First-principles data

crystal; symmetry; case; functional; remark; computed band-gap energy [eV]; measured
InPS4; I-4; -; PBEsol; -; 2.3; band gap 3.44 eV
Ca2HfRuO6; C2/m; on the lattice of Sr2HfRuO6; PBEsol; -; 0.0; -
PbFBr; P4/nmm; on the lattice of PbFCl; PBEsol; -; 2.4; -
Ag2CeAs2; P-3m1; -; r²SCAN; -; 0.5; -
Mg₂ZnO₃; P3̄m1, trigonal; -; HSE06@PBE; -; 5.0; -
α-NaFeO2-type SrHfN₂; R3̄m, rhombohedral; -; PBE0@PBE; -; 1.8; -
ordered GeSe₀.₄Te₀.₆; R3̄m, rhombohedral; -; PBEsol; doubtful: the gap is so narrow that the bands may be crossed or inverted; 0.1; -
Al₄P₂AsSb; Cm, monoclinic; -; PBE; -; 0.8; -
LuBiTi₂O₆; P4/mmm, tetragonal; at 2 GPa; LDA; -; 0.0; -
PbTiO₃; I4/mcm, tetragonal; -; r²SCAN; -; 1.9; -
WMoS₂Te₂; P3m1, trigonal; uniaxially strained by +1.6% along [11̄00]; HSE06@PBE; -; 0.6; -
MgZn₅O₆; P3m1, trigonal; -; PBE0@PBE; -; 3.4; -
MgPb₂Zn₃Se₆; P31m, trigonal; -; r²SCAN; -; 1.0; -
ZrTiSn2S8; P2/m; -; vdW-DF-cx; -; 0.0; -
CuMgPI; Pmm2; at 1 GPa; PBEsol; -; 0.0; -
TaMoSeTe₃; -; atomically thin sheet, in-plane uniaxial ε = +2%, ⊥ shortest lattice translation; LDA+SOC; -; 0.0; -
Y₂Al₃BN₆; P3m1, trigonal; -; PBE0; -; 3.6; -
CdSe; F-43m; on the lattice of CdS; HSE06@PBE; -; 1.7; unstrained CdSe (zincblende, F-43m): band gap 1.7 eV (300 K)
Ge₂Sb₂Te₅; Cm, monoclinic; biaxially strained by -2% in the (001) plane; HSEsol; -; 0.0; unstrained Ge2Sb2Te5 (hexagonal, P-3m1): optical gap 0.5 eV
HfN; P6₃mc, hexagonal; -; RPBE; -; 0.0; HfN (Fm-3m): band gap 0 eV (a metal, no gap)
SiO₂; I4₁/amd, tetragonal; -; PBE; -; 5.8; SiO2 (quartz, P3121): band gap 9.0 eV (approximate)
zinc-blende CrP; -; -; PBE; -; 0.0; -
ZrCo₂; Fd3̄m, cubic; biaxially strained by +1% in the (001) plane; r²SCAN; -; 0.0; -
Al₂Zr₂O₇; C2/m, monoclinic; at 8 GPa; HSE06@PBE; -; 5.4; -